## Sn₂PbSeTe₂ (P3m1)
PBEsol results
volume per atom: 30 Å^3/atom

## GeSi₃ (P2/m), +0.5% strain applied along the [100] axis
PBE results
lowest zone-center optical phonon frequency (negative if imaginary): 76.63 cm^-1

## Mn₃WP₂As₂ (Pm), biaxial ε_∥ = +2.4%, (001) plane
PET-OMat-S (machine-learned potential) results
volume per atom: 14 Å^3/atom

## zinc-blende LiBr
SevenNet-0+D3(BJ) (machine-learned potential) results
energy relative to the rock-salt phase: 25.84 meV atom⁻¹

## Mg₂ZnO₃ (Immm), biaxially strained by -2.4% in the (010) plane, cell otherwise fixed
PBEsol results
lowest zone-center optical phonon frequency (negative if imaginary): 184.8 cm^-1
average high-frequency dielectric constant: 3.691

## spinel Y₂CaS₄
PET-OMAD-S+D3(BJ) (machine-learned potential) results
bulk modulus B: 60 GPa

## 1T-HfSe₂ (P3̄m1), biaxially strained by +1% in the (0001) plane, cell otherwise fixed
HSE06 results
calculated VBM–CBM gap: 1.0 eV
measured: unstrained HfSe2 (P-3m1): band gap = 1.1 eV

## Cd₆SeTe₅ (P2/m)
PET-OMAD-S (machine-learned potential) results
G_H: 22.85 GPa
VRH Young's modulus: 60.20 GPa
Poisson's ratio ν_H in the Hill approximation: 0.317
longitudinal wave speed c_L in a polycrystal: 3.410 km/s
isotropic aggregate V_S: 1.764 km/s
elastic Debye temperature θ_D: 197.9 K

## MoNi₂Al (Fm3̄m)
LDA results
density: 8.216 g/cm^3
average distance from each atom to its closest neighbor: 2.508 Å
lattice parameter along the a axis: 5.792 Å
average of the 8 shortest interatomic distances from the Ni site: 2.508 Å

## Cu₂SnS₃ (Cc), -3.6% strain applied along the [010] axis
PBEsol results
volume per atom: 19 Å^3/atom
measured: unstrained Cu2SnS3 (Cc): volume = 20.11 Å³/atom (diffraction)

## NiCo₂SiGe (P3m1)
PBEsol results
volume per atom: 12 Å^3/atom

## WMoS2Te2, sheet, +1% biaxial strain in its plane
vdW-DF-cx results
electron affinity (EA): 4.1 eV

## LiInSe₂ (P4̄m2)
PBEsol results
C13: 27.72 GPa
C33: 41.22 GPa
C44: 16.27 GPa
Poisson's ratio ν_H in the Hill approximation: 0.330
longitudinal wave speed c_L in a polycrystal: 3.451 km/s
isotropic aggregate V_S: 1.740 km/s

## RbLaPdO₃ (Imm2)
PBEsol results
average electron effective mass: 0.48 m₀

## Pd₂CrO₄ (Fd3̄m)
r²SCAN results
largest on-site spin moment: 3.220 μ_B

## Mn₆AlGaC₂ (Fm3̄m)
r²SCAN results
average DOS within approximately ±0.2 eV of the Fermi level: 0.644 states/eV per atom
spin polarization around the Fermi energy: -15.79 %
largest on-site spin moment: 2.903 μ_B

## InGa₆AlN₈ (Cm), -1.5% strain applied along the [100] axis
PBEsol results
lattice parameter along the a axis: 21.37 Å
b lattice parameter: 3.222 Å
unit cell dimension c: 5.584 Å
density: 5.995 g/cm^3
average distance from each atom to its closest neighbor: 1.935 Å
shortest Ga–neighbor distance in the first coordination shell: 1.892 Å

## Sc₂In₂AlN₅ (C2/m), -0.75% strain applied along the [010] axis
PBE results
average electron effective mass: 0.51 m₀

## ZrSi (P6₃/mmc), biaxial ε_∥ = -1.6%, (0001) plane
PBEsol results
remark: doubtful: the k-mesh, or the interpolation on it, may be too coarse
average DOS within approximately ±0.2 eV of the Fermi level: 0.411 states/eV per atom
Fermi velocity averaged over the Fermi surface: 3.805 10⁵ m/s

## fluorite-type CoSi₂, uniaxial ε_[110] = +3%, ε_⊥ = 0
MACE-MPA-0 (machine-learned potential) results
strain energy per atom: 11.00 meV atom⁻¹
tension-positive uniaxial stress: 8.607 GPa

## AuNi₂ (I4/mmm), spin-restricted
PBE results
remark: doubtful
average DOS within approximately ±0.4 eV of the Fermi level: 1.532 states/eV per atom

## Y₂ScGaN₄ (P2/m)
GW (G0W0@PBE) results
calculated VBM–CBM gap: 1.1 eV

## Ta₃TiC₄ (Pm3̄m)
PBE+rVV10L results
average DOS within approximately ±0.2 eV of the Fermi level: 0.303 states/eV per atom

## Be₂AlN₂Cl (P6̄m2)
PBE results
formation enthalpy: -0.8 eV/atom

## HfZrTi₂Se₈ (Pmm2), biaxial ε_∥ = +2%, (001) plane
GFN1-xTB (tight binding) results
volume per atom: 24 Å^3/atom

## HfWC₂ (P4/mmm), in the unit cell of HfTaC₂
PW91 results
average DOS within approximately ±0.2 eV of the Fermi level: 0.368 states/eV per atom
Fermi velocity averaged over the Fermi surface: 7.441 10⁵ m/s

## AlNbO₄ (P2₁)
MACE-MPA-0 (machine-learned potential) results
G_H: 81.01 GPa
VRH Young's modulus: 213.2 GPa
Poisson's ratio ν_H in the Hill approximation: 0.316
longitudinal wave speed c_L in a polycrystal: 7.766 km/s
isotropic aggregate V_S: 4.029 km/s
elastic Debye temperature θ_D: 619.1 K

## Mn₃Ga (P2₁/m), biaxial ε_∥ = +0.5%, (010) plane
PBE results
volume per atom: 13 Å^3/atom

## Ga₂Al₂SnO₈ (C2/m), +1% strain applied along the [001] axis
PET-OMAD-S (machine-learned potential) results
strain energy per atom: 0.743 meV atom⁻¹
tension-positive uniaxial stress: 2.265 GPa

## Ti₂Pt₂GeSi (R3m), biaxial ε_∥ = +1%, (112̄0) plane
optB88-vdW results
hole effective mass (harmonic mean over directions): 0.701 m₀

## CaOsO3 (I4/mcm)
LDA results
average DOS within approximately ±0.2 eV of the Fermi level: 0.569 states/eV per atom

## CsInNb2O7 (P4/mmm), on the lattice of CsLaNb2O7
r²SCAN results
average distance from each atom to its closest neighbor: 2.105 Å
average of the 12 shortest interatomic distances from the In site: 2.654 Å